Benchmark for Ta (P-421m)

Volume
- measured: 18.44 Å³/atom (295 K, diffraction)
- measured: 18.34 Å³/atom (diffraction)
- measured: 18.41 Å³/atom (diffraction)
- calculated, DFT-r2SCAN: 18.43 Å³/atom